Simulation summary

According to PBEsol, tetragonal Fe7Ni in I4/mmm has a unit-cell parameter a of 3.954 angstrom, a unit-cell parameter c of 11.26 angstrom, a mass density of 8.481 g/cm³ and an average nearest-neighbour interatomic distance of 2.422 angstrom.

According to r²SCAN, monoclinic La4PdO7 in C2/m has a unit-cell parameter a of 13.40 angstrom, a b-axis length of 4.062 angstrom, a unit-cell parameter c of 9.333 angstrom, a mass density of 6.938 g/cm³, an average nearest-neighbour interatomic distance of 2.234 angstrom and a cell angle beta (conventional cell) of 133.2 deg. When it is measured, a = 13.469, b = 4.026, c = 9.448 Å (diffraction, on the paper's own axes).

At the r2SCAN+D3(BJ) level, monoclinic SbS2 in C2/m (-3% (001) biaxial strain) shows a unit-cell parameter a of 14.82 angstrom, a b-axis length of 3.785 angstrom, a unit-cell parameter c of 11.68 angstrom, a mass density of 4.409 g/cm³, an average nearest-neighbour interatomic distance of 2.335 angstrom and a min. S–1NN distance of 2.060 angstrom.

At the r²SCAN level, tetragonal LiNbPt2 in P4/mmm (-1% (001) biaxial strain) shows a unit-cell parameter a of 2.849 angstrom, a unit-cell parameter c of 7.074 angstrom, a mass density of 14.17 g/cm³, an average nearest-neighbour interatomic distance of 2.631 angstrom, a min. Li–1NN distance of 2.579 angstrom and a longest Li bond length in the first coordination shell of 2.849 angstrom.

At the r²SCAN level, triclinic W3FeS4 in P-1 shows a unit-cell parameter a of 6.495 angstrom, a b-axis length of 6.523 angstrom, a unit-cell parameter c of 6.530 angstrom, a mass density of 8.958 g/cm³ and an average nearest-neighbour interatomic distance of 2.411 angstrom.

According to r²SCAN, tetragonal CaAuGa6 in P4/mmm (-3% (001) biaxial strain) has a unit-cell parameter a of 4.277 angstrom, a unit-cell parameter c of 8.390 angstrom, a mass density of 7.090 g/cm³, an average nearest-neighbour interatomic distance of 2.640 angstrom, a min. Ca–1NN distance of 3.264 angstrom and a longest Ca bond length in the first coordination shell of 3.420 angstrom.

According to HSE06, MgMn2NbO6 in P1 has a unit-cell parameter a of 5.085 angstrom, a b-axis length of 5.169 angstrom, a unit-cell parameter c of 5.504 angstrom, a mass density of 4.893 g/cm³ and an average nearest-neighbour interatomic distance of 1.939 angstrom.

At the r²SCAN level, trigonal BaPbAu2As2 in P-3m1 shows a unit-cell parameter a of 4.489 angstrom, a unit-cell parameter c of 8.767 angstrom, a mass density of 9.640 g/cm³, an average nearest-neighbour interatomic distance of 2.842 angstrom, a min. Au–1NN distance of 2.602 angstrom and a longest Au bond length in the first coordination shell of 2.602 angstrom.

At the PBE+U level, tetragonal Cs2CaMnF6 in P4/mmm shows a unit-cell parameter a of 4.504 angstrom and a unit-cell parameter c of 8.921 angstrom.

According to HSE06, chalcopyrite AgGaS2 in I-42d has a unit-cell parameter a of 5.764 angstrom, a unit-cell parameter c of 10.45 angstrom, a mass density of 4.622 g/cm³, an average nearest-neighbour interatomic distance of 2.359 angstrom, a min. Ag–1NN distance of 2.568 angstrom and a longest Ag bond length in the first coordination shell of 2.568 angstrom. In experiments on it, a = 5.755 Å and the density is 4.58 g/cm³.

According to r²SCAN, monoclinic Si2CGe in Cm (+1.5% (001) biaxial strain) has a unit-cell parameter a of 13.15 angstrom, a b-axis length of 3.505 angstrom, a unit-cell parameter c of 8.389 angstrom, a mass density of 3.777 g/cm³, an average nearest-neighbour interatomic distance of 2.074 angstrom and a min. Si–1NN distance of 1.872 angstrom.

At the r²SCAN level, tetragonal Hf6Zn4InPb in I4/mmm (+3% (001) biaxial strain) shows a unit-cell parameter a of 4.491 angstrom, a unit-cell parameter c of 23.35 angstrom, a mass density of 11.67 g/cm³, an average nearest-neighbour interatomic distance of 2.900 angstrom, a min. Pb–1NN distance of 3.176 angstrom and a longest Pb bond length in the first coordination shell of 3.220 angstrom.

According to r²SCAN, monoclinic ScInGaAlAs4 in Pm (at a pressure of 1 GPa) has a unit-cell parameter a of 7.258 angstrom, a b-axis length of 4.115 angstrom, a unit-cell parameter c of 7.262 angstrom, a mass density of 4.578 g/cm³, an average nearest-neighbour interatomic distance of 2.500 angstrom and a min. Ga–1NN distance of 2.458 angstrom.

At the PBEsol level, tetragonal Fe5Al4Si in P4/mmm shows a unit-cell parameter a of 2.812 angstrom, a unit-cell parameter c of 14.18 angstrom, a mass density of 6.149 g/cm³ and an average nearest-neighbour interatomic distance of 2.428 angstrom.

According to HSE06, monoclinic Li2AgAsSeS3 in Cm (-1.2% (100) biaxial strain) has a unit-cell parameter a of 8.154 angstrom, a b-axis length of 7.985 angstrom, a unit-cell parameter c of 6.557 angstrom, a mass density of 3.608 g/cm³, an average nearest-neighbour interatomic distance of 2.295 angstrom and a min. Ag–1NN distance of 2.587 angstrom.

According to r²SCAN, MgHfCu4 in F-43m has a unit-cell parameter a of 6.968 angstrom, a mass density of 8.971 g/cm³ and an average nearest-neighbour interatomic distance of 2.602 angstrom.

At the r²SCAN level, WTi2IrO8 in Cmm2 (+1.5% uniaxial strain along [001]) shows a unit-cell parameter a of 6.583 angstrom, a b-axis length of 6.634 angstrom, a unit-cell parameter c of 5.977 angstrom, a mass density of 7.631 g/cm³, an average nearest-neighbour interatomic distance of 1.945 angstrom and a min. Ti–1NN distance of 1.889 angstrom.

At the HSE06 level, orthorhombic TlGaO2 in Ima2 shows a unit-cell parameter a of 5.810 angstrom, a b-axis length of 8.083 angstrom, a unit-cell parameter c of 5.423 angstrom, a mass density of 7.983 g/cm³ and an average nearest-neighbour interatomic distance of 2.041 angstrom.

According to r²SCAN, Sn3Ge2Si7 in P3m1 has a unit-cell parameter a of 4.077 angstrom, a unit-cell parameter c of 20.00 angstrom, a mass density of 4.025 g/cm³ and an average nearest-neighbour interatomic distance of 2.433 angstrom.

According to r²SCAN, orthorhombic SnGe6Se3S2Te2 in Imm2 (at a pressure of 1 GPa) has a unit-cell parameter a of 3.937 angstrom, a b-axis length of 5.754 angstrom, a unit-cell parameter c of 29.80 angstrom, a mass density of 5.464 g/cm³, an average nearest-neighbour interatomic distance of 2.635 angstrom and a min. S–1NN distance of 2.508 angstrom.

At the PBEsol level, Mg2Ga in P-62c (at 2 GPa) (remark: doubtful) shows a unit-cell parameter a of 7.591 angstrom, a unit-cell parameter c of 6.829 angstrom and a min. Ga–1NN distance of 2.705 angstrom. Experimentally, Mg2Ga (hexagonal, P-62c) at ambient pressure has a = 7.87, c = 6.95 Å.

According to r²SCAN, wurtzite HgS in P63mc has a unit-cell parameter a of 4.201 angstrom, a unit-cell parameter c of 6.855 angstrom, a mass density of 7.373 g/cm³ and an average nearest-neighbour interatomic distance of 2.569 angstrom. In the lab, HgS (cinnabar, P3121) shows a density of 8.1 g/cm³.

At the r²SCAN level, monoclinic ordered ZnS0.5Se0.5 in Cm shows a unit-cell parameter a of 20.31 angstrom, a b-axis length of 3.908 angstrom, a unit-cell parameter c of 6.771 angstrom, a mass density of 4.757 g/cm³ and an average nearest-neighbour interatomic distance of 2.362 angstrom.

At the r²SCAN level, monoclinic WMoP2Sb2 in Cm (+2.4% (001) biaxial strain) shows a unit-cell parameter a of 12.33 angstrom, a b-axis length of 3.364 angstrom, a unit-cell parameter c of 5.355 angstrom, a mass density of 8.750 g/cm³, an average nearest-neighbour interatomic distance of 2.522 angstrom and a min. W–1NN distance of 2.508 angstrom.